Computed values

PBE+D3(BJ) gives As (Pm-3m) a V/N of 19.5 Å³ per atom. As measured, As (R-3m) has a volume of 21.52 Å³/atom (299 K, diffraction).
DFT-PBEsol gives Ni2Ge (Pnma) a V/N of 11.5 Å³ per atom.
DFT (LDA) predicts that Bi<sub>2</sub>Te<sub>2</sub>Se (R-3m) has a V/N of 31.5 Å³ per atom.
revPBE predicts that hcp Cu has a V/N of 12.2 Å³ per atom. Experimentally, Cu (Fm-3m) has a volume of 11.58 Å³/atom (diffraction).
DFT-PBEsol predicts that HgMgSe<sub>2</sub> (P3m1) (P3m1 order with 25% unlike pairs) has a V/N of 27.6 Å³ per atom.
DFT-PBE gives K<sub>3</sub>BiNb<sub>2</sub>O<sub>9</sub> (P4mm) (+2.4% biaxial strain in the (001) plane) a V/N of 14.4 Å³ per atom.
DFT-r2SCAN predicts that Zr<sub>3</sub>CN<sub>2</sub> (C2/m) has a V/N of 12.4 Å³ per atom.
DFT-PBE gives CuGaO<sub>2</sub> (Pna2<sub>1</sub>) a V/N of 12.3 Å³ per atom. Experimentally, it has a volume of 11.90 Å³/atom (293 K, diffraction).
DFT-PBE predicts that ScGeSbTe<sub>4</sub> (Cmme) has a V/N of 30.9 Å³ per atom.
PET-OMAD-S (machine-learned potential) predicts that dhcp Al (P63/mmc) has a V/N of 16.2 Å³ per atom. Experiment gives Al (Fm-3m) a volume of 16.60 Å³/atom (diffraction).
DFT-PBE predicts that PbSnSe<sub>2</sub> (R-3m) has a V/N of 29.0 Å³ per atom.
DFT-PBE predicts that Ag<sub>5</sub>NiSn<sub>2</sub> (Pm) has a V/N of 18.7 Å³ per atom.